Simulation summary

With HSE06 hybrid DFT, we obtain for the (110) surface of chalcopyrite CdSnAs2 (space group I-42d) (8.6 Å film) an E_vac − E_VBM of 5.3 eV.

With HSE06@PBE, we obtain for the (110) surface of HInO2 (space group Pmn21) (13.6 Å film) a calculated VBM–CBM gap of 2.8 eV. In the lab, HInO2 (Pmn21) shows an optical gap of 3.7 eV (at an unstated temperature, by diffuse reflectance, on a powder).